First-principles data

1. ordered PtGe0.25Si0.75 [P21/m], 10 GPa: PBE crystallographic density Dx 13.46 g cm⁻³, average nearest-neighbor distance ⟨dNN⟩ 2.438 Å, average Pt-site bond length (13 nearest neighbors) 2.864 Å
2. calcium hydride fluoride (CaHF) [F-43m]: PBE crystallographic density Dx 2.438 g cm⁻³, average nearest-neighbor distance ⟨dNN⟩ 2.369 Å, lattice parameter a 5.470 Å, average Ca-site bond length (8 nearest neighbors) 2.369 Å
3. Ga2NAs [P-4m2]: r2SCAN crystallographic density Dx 5.747 g cm⁻³, average nearest-neighbor distance ⟨dNN⟩ 2.140 Å, lattice parameter a 3.608 Å, c 5.069 Å, closest interatomic contact involving gallium 2.066 Å
4. tin(II) iodide (SnI2) [R-3m]: rVV10 crystallographic density Dx 4.980 g cm⁻³, average nearest-neighbor distance ⟨dNN⟩ 3.234 Å, lattice parameter a 4.533 Å, c 41.87 Å, average Sn-site bond length (6 nearest neighbors) 3.234 Å [experimental value: SnI2 (monoclinic, C2/m): density = 5285 kg/m³ (298 K)]
5. B2 ScAg [Pm-3m]: PBE crystallographic density Dx 6.245 g cm⁻³, average nearest-neighbor distance ⟨dNN⟩ 2.977 Å, lattice parameter a 3.438 Å, average Sc-site bond length (8 nearest neighbors) 2.977 Å [experimental value: a = 3.412 Å (CsCl type, 298 K)]
6. calcite-type scandium borate: PBEsol crystallographic density Dx 3.454 g cm⁻³, average nearest-neighbor distance ⟨dNN⟩ 1.531 Å, lattice parameter a 4.765 Å, c 15.22 Å, average Sc-site bond length (6 nearest neighbors) 2.121 Å [experimental value: density = 3.45 g/cm³ (calcite type), a = 4.75, c = 15.27 Å (calcite type)]
7. Ce4 Fe3 Mn1 Si4 [P-4m2]: PBEsol crystallographic density Dx 7.053 g cm⁻³, average nearest-neighbor distance ⟨dNN⟩ 2.503 Å, lattice parameter a 4.022 Å, c 13.03 Å, avg. 1NN shell distance (Ce site) 2.927 Å
8. Hf1 O8 Si1 Sn2 [R3m]: r2SCAN crystallographic density Dx 3.103 g cm⁻³, average nearest-neighbor distance ⟨dNN⟩ 1.785 Å, lattice parameter a 5.930 Å, c 30.16 Å, average Hf-site bond length (4 nearest neighbors) 1.906 Å
9. Ti2SiGe3 [C222]: r2SCAN crystallographic density Dx 6.157 g cm⁻³, average nearest-neighbor distance ⟨dNN⟩ 2.585 Å, lattice parameter a 8.521 Å, unit-cell parameter b 8.695 Å, c 4.975 Å
10. β1-SiNi3: PBEsol crystallographic density Dx 8.179 g cm⁻³, average nearest-neighbor distance ⟨dNN⟩ 2.447 Å, lattice parameter a 3.461 Å, average Si-site bond length (12 nearest neighbors) 2.447 Å [experimental value: density = 7.9 g/cm³ (cubic), a = 3.506 Å]
11. gallium antimonide (GaSb), -1.6% uniaxial strain parallel to [001]: PBEsol crystallographic density Dx 5.603 g cm⁻³, average nearest-neighbor distance ⟨dNN⟩ 2.642 Å, minimum first-shell distance around Ga 2.642 Å, first-shell Ga bond distance (max.) 2.642 Å, average transverse strain 0.532 % [experimental value: unstrained GaSb (zincblende, F-43m): density = 5.614 g/cm³]
12. Ga3 N2 P1 [Imm2]: LDA crystallographic density Dx 5.488 g cm⁻³, average nearest-neighbor distance ⟨dNN⟩ 2.001 Å, lattice parameter a 3.364 Å, unit-cell parameter b 10.16 Å, c 4.749 Å, avg. 1NN shell distance (Ga site) 1.974 Å
13. SiGe5P8 [Pm]: PBEsol crystallographic density Dx 3.391 g cm⁻³, average nearest-neighbor distance ⟨dNN⟩ 2.313 Å, lattice parameter a 9.706 Å, unit-cell parameter b 3.746 Å, c 9.853 Å, lattice angle β of the conventional cell 119.1 deg
14. La2 Na2 O10 Si3 [I4/mmm]: r2SCAN crystallographic density Dx 5.162 g cm⁻³, average nearest-neighbor distance ⟨dNN⟩ 1.892 Å, lattice parameter a 3.527 Å, c 29.37 Å, avg. 1NN shell distance (Si site) 1.780 Å
15. 2H delafossite copper gallium oxide: PBE crystallographic density Dx 6.000 g cm⁻³, average nearest-neighbor distance ⟨dNN⟩ 1.910 Å, lattice parameter a 3.022 Å, c 11.57 Å, average Cu-site bond length (2 nearest neighbors) 1.873 Å [experimental value: CuGaO2 (R-3m): density = 6.034 g/cm³ (X-ray)]
16. tetranickel nitride (Ni4N) [Pm-3m], (110) in-plane biaxial strain of -1%: PBEsol crystallographic density Dx 8.376 g cm⁻³, average nearest-neighbor distance ⟨dNN⟩ 1.979 Å, minimum first-shell distance around Ni 1.820 Å, first-shell Ni bond distance (max.) 2.632 Å, relative change in the (110) interplanar spacing 1.205 %
17. Ge2 Ni3 Pd1 Si2 [Pm]: PBE crystallographic density Dx 7.315 g cm⁻³, average nearest-neighbor distance ⟨dNN⟩ 2.349 Å, lattice parameter a 5.392 Å, unit-cell parameter b 3.451 Å, c 5.905 Å, lattice angle β of the conventional cell 90.53 deg
18. Ge1 Ta1 [P63/mmc]: LDA crystallographic density Dx 10.00 g cm⁻³, average nearest-neighbor distance ⟨dNN⟩ 2.512 Å, lattice parameter a 4.398 Å, c 5.024 Å, average Ta-site bond length (4 nearest neighbors) 2.526 Å
19. Nb2SnC MAX phase [P63/mmc]: PBEsol crystallographic density Dx 8.451 g cm⁻³, average nearest-neighbor distance ⟨dNN⟩ 2.380 Å, lattice parameter a 3.232 Å, c 13.75 Å, average Sn-site bond length (12 nearest neighbors) 3.097 Å [experimental value: density = 8.4 g/cm³ (theoretical density from lattice parameters), a = 3.243, c = 13.774 Å (293 K, powder XRD)]
20. P2 Rh1 Zn1 [R3m]: PBEsol crystallographic density Dx 5.200 g cm⁻³, average nearest-neighbor distance ⟨dNN⟩ 2.261 Å, lattice parameter a 3.763 Å, c 17.99 Å, average Rh-site bond length (4 nearest neighbors) 2.244 Å
21. CdMnSSe [P3m1], spins alternating (10-11) planes: PBE crystallographic density Dx 4.533 g cm⁻³, average nearest-neighbor distance ⟨dNN⟩ 2.467 Å
22. spinel cadmium indate, (110) in-plane biaxial strain of +2.25%: PBE crystallographic density Dx 6.533 g cm⁻³, average nearest-neighbor distance ⟨dNN⟩ 2.223 Å, minimum first-shell distance around In 2.213 Å, first-shell In bond distance (max.) 2.242 Å [experimental value: unstrained CdIn2O4 (spinel, Fd-3m): density = 6.92 g/cm³ (powder)]
23. Al2 Cu1 Ta1 [I4/mmm]: PBE crystallographic density Dx 7.945 g cm⁻³, average nearest-neighbor distance ⟨dNN⟩ 2.696 Å, lattice parameter a 3.812 Å, c 8.585 Å, average Cu-site bond length (12 nearest neighbors) 2.812 Å
24. lanthanum yttrium oxide (LaYO3) [P-3m1]: PBEsol crystallographic density Dx 6.271 g cm⁻³, average nearest-neighbor distance ⟨dNN⟩ 2.333 Å, lattice parameter a 3.776 Å, c 11.83 Å, average Y-site bond length (4 nearest neighbors) 2.245 Å
25. Al5 As6 Ga1 [P31m]: PBEsol crystallographic density Dx 3.955 g cm⁻³, average nearest-neighbor distance ⟨dNN⟩ 2.456 Å, lattice parameter a 6.938 Å, c 6.588 Å, average As-site bond length (4 nearest neighbors) 2.459 Å
26. HfSn5N8 [F-43m]: PBEsol crystallographic density Dx 7.957 g cm⁻³, average nearest-neighbor distance ⟨dNN⟩ 2.112 Å, lattice parameter a 9.037 Å, average Hf-site bond length (4 nearest neighbors) 2.066 Å
27. Ge2 Pb1 S3 [P-3m1]: PBE crystallographic density Dx 5.576 g cm⁻³, average nearest-neighbor distance ⟨dNN⟩ 2.779 Å, lattice parameter a 3.964 Å, c 9.818 Å, average S-site bond length (6 nearest neighbors) 2.817 Å
28. In3GaAs4 [Cm]: PBE crystallographic density Dx 5.272 g cm⁻³, average nearest-neighbor distance ⟨dNN⟩ 2.586 Å, lattice parameter a 14.26 Å, unit-cell parameter b 4.296 Å, c 7.455 Å, lattice angle β of the conventional cell 99.93 deg
29. Ag2 La1 P1 S4 [C2/m]: PBEsol crystallographic density Dx 5.558 g cm⁻³, average nearest-neighbor distance ⟨dNN⟩ 2.572 Å, lattice parameter a 11.61 Å, unit-cell parameter b 3.872 Å, c 6.962 Å, lattice angle β of the conventional cell 101.3 deg
30. CaBGeN [P4/nmm]: PBEsol crystallographic density Dx 4.143 g cm⁻³, average nearest-neighbor distance ⟨dNN⟩ 1.855 Å, lattice parameter a 3.742 Å, c 7.873 Å, average Ge-site bond length (8 nearest neighbors) 2.496 Å
31. As3 Ga7 Sb4 [R3m]: PBE crystallographic density Dx 5.199 g cm⁻³, average nearest-neighbor distance ⟨dNN⟩ 2.563 Å, lattice parameter a 4.264 Å, c 73.03 Å, average Sb-site bond length (4 nearest neighbors) 2.654 Å
32. Mo1 Pb2 [P6222]: PBEsol crystallographic density Dx 13.14 g cm⁻³, average nearest-neighbor distance ⟨dNN⟩ 2.948 Å, lattice parameter a 5.447 Å, c 7.527 Å, average Pb-site bond length (10 nearest neighbors) 3.075 Å